GGA-PBEsol predicts that Co3PtNi2 (P2/m) (+2.25% uniaxial strain along [010], other dimensions held) has a density of electronic states g(E) within roughly 0.2 eV on either side of the Fermi level of 1.195 states/eV per atom, a spin polarization around the Fermi energy of -70.79 %, a maximum spin magnetic moment on a single atom of 1.786 μB, a strain energy per atom of 7.722 meV atom⁻¹ and a uniaxial stress (tension positive) of 9.167 GPa.

BEEF-vdW predicts that Pd4ZrHf2Ge2Si2 (Immm) has an average volume per atom of 16.7 A^3/atom.

GGA-PBEsol predicts that TaSi3C4 (R3m) has a density of electronic states g(E) within roughly 0.2 eV on either side of the Fermi level of 0.334 states/eV per atom.

r²SCAN gives rutile-type TaO2 a density of electronic states g(E) within roughly 0.2 eV on either side of the Fermi level of 0.356 states/eV per atom.

r²SCAN predicts that ordered LiMg0.5Cd0.5Sb (P-4m2) has a min. optical phonon freq. at Γ (imag. as negative) of 63.34 cm-1.

GGA-PBEsol gives B2NSb (R3m) an average volume per atom of 11.8 A^3/atom.

r²SCAN predicts that MoNa2F6 (P-31m) (+1.5% (10-10) biaxial strain, out-of-plane dimension fixed) has a maximum spin magnetic moment on a single atom of 1.721 μB, a strain energy per atom of -19.11 meV atom⁻¹ and an average of the two in-plane principal stresses (tension taken as positive) of 1.246 GPa.

B3PW91 gives FeCaOTe (P21/m) (biaxial ε∥ = +1%, (001) plane) a calculated energy band gap of 2.83 eV.

LDA predicts that alpha-SnO (P4/nmm) has a density of electronic states g(E) within roughly 0.2 eV on either side of the Fermi level of 0.050 states/eV per atom.

GGA-PBEsol gives ordered Sr2Mg0.5Zn0.5Sb2 (Cm) (biaxial ε∥ = -1.5%, (001) plane) an average electron effective mass of 0.28 m0.

GGA-PBEsol predicts that CoNi7 (R-3m) has an average volume per atom of 10.5 A^3/atom.

HSE06 predicts that BiInS2 (C2/c) (remark: doubtful: it includes the strain energy of another functional's geometry) has a formation energy of -0.42 eV/atom.

LDA gives Si5Se7 (C2/m) a calculated energy band gap of 0.00 eV.

HSE06 predicts that HfS2 (R-3m) (at the lattice parameters of MoS2) has a density of electronic states g(E) within roughly 0.2 eV on either side of the Fermi level of 0.171 states/eV per atom and a Fermi-surface average of vF of 4.979 10⁵ m/s.

r²SCAN gives RuSn2 (I4/mcm) (-2.4% uniaxial strain along [100]) a lattice parameter c of 5.817 Å, a density of 9.641 g/cm³, a ⟨dNN⟩ of 2.770 Å, a shortest bond length from Ru to its first coordination sphere of 2.770 Å, a longest Ru bond length in the first coordination shell of 2.908 Å and an average Poisson strain of 0.731 %. As measured, unstrained RuSn2 (I4/mcm) has a = 6.389, c = 5.693 Å (diffraction).

HSE06 predicts that Sc2Te3 (Fddd) (biaxial ε∥ = +1%, (100) plane) has a longest Te bond length in the first coordination shell of 2.971 Å and an out-of-plane strain normal to (100) of -0.643 %.

PET-OMat-S (machine-learned potential) gives Ni3Co3GeSi5 (Pmm2) a formation energy of -0.37 eV/atom.

LDA gives CoNiScGe (F-43m) (at a pressure of 15 GPa) an average volume per atom of 11.7 A^3/atom.

r2SCAN+D3(BJ) predicts that ZrSnTiS3Se3 (R3) has a calculated lowest direct bandgap of 0.819 eV.

PET-OMat-S (machine-learned potential) gives Ti2W2AgCu5 (P4mm) a formation energy of 0.12 eV/atom.

HISS predicts that Al6NiPtTi4 (Imm2) has an average volume per atom of 14.9 A^3/atom.

WC gives Co3Al2Se6 (R3) (spins parallel) a density of electronic states g(E) within roughly 0.4 eV on either side of the Fermi level of 0.706 states/eV per atom, a spin polarization around the Fermi energy of -20.26 % and a maximum spin magnetic moment on a single atom of 1.312 μB.

LDA predicts that Al5AuMoNb (Pmm2) has a formation energy of -0.38 eV/atom.

HSE03 predicts that PtRh5 (P4/mmm) has a calculated energy band gap of 0.00 eV.

GGA-PBEsol gives ordered Mg0.5Zn0.5S (Pmc21) (-3.6% uniaxial deformation along [010]) a hole effective mass (harmonic mean over directions) of 0.592 m0, a strain energy per atom of 5.726 meV atom⁻¹ and a uniaxial stress (tension positive) of -2.315 GPa.

GGA-PBEsol gives MgNi4Zn3 (P4/mmm) an average volume per atom of 11.9 A^3/atom.

LDA predicts that KBaSb (F-43m) has a VRH Poisson's ratio of 0.309, a polycrystalline longitudinal elastic wave velocity vl of 3.093 km/s, a vt (polycrystal) of 1.625 km/s and a Debye temperature derived from elastic moduli of 154.3 K.

LDA gives CdLi2SiSe4 (Pmn21) a calculated energy band gap of 1.73 eV.

TPSS predicts that 1T-CrTe2 (P-3m1) has a net spin moment of 0.84 μ_B/atom. Measurements on it find a saturation moment per atom of 0.5667 μB.

LDA gives NbTi2Sb (P4/mmm) a calculated energy band gap of 0.00 eV.

HSE06+D3(BJ) predicts that C7H8N4Se (P21) has a formation energy of -0.02 eV/atom.

r²SCAN gives ZnSnMg2O4 (P2/m) (at a pressure of 4 GPa) (remark: doubtful) a hole effective mass (harmonic mean over directions) of 1.023 m0.